At the r2SCAN level, CsSbS2 (space group P21/c) shows an atomic volume of 33.9 A^3/atom. Experiment gives it a volume of 32.64 Å³/atom (diffraction).

At the r2SCAN+rVV10 with independent particles and HSE06's gap, where absorption reaches 1 per μm level, monoclinic GaTe (r2SCAN+rVV10 optimized structure) shows a calculated optical band gap energy of 1.98 eV. Measurements on it find a band gap of 1.66 eV (298 K).